Simulation summary

D011 Al3Ni
functional: DFT-r2SCAN
crystallographic density D_x: 4.07 g/cm^3
E_compound − E_competing phases: -11 meV per atom
cohesive energy per atom: 4.27 eV per atom
DOS at E_F: 0.28 per eV per atom
experimental value: density = 4 g/cm³

V6Au2Al2C3 (P-3m1), (0001) surface
functional: DFT-r2SCAN
surface energy: 1.0 J m-2

CuInSeS (I212121)
functional: r2SCAN+rVV10
calculated bandgap energy: 0.2 eV
experimental value: CuInSeS (I-42d): band gap = 1.25 eV (powder, diffuse reflectance)

phenacite-type Ge3N4, (21-30) face
functional: r2SCAN+rVV10
surface energy: 2.2 J m-2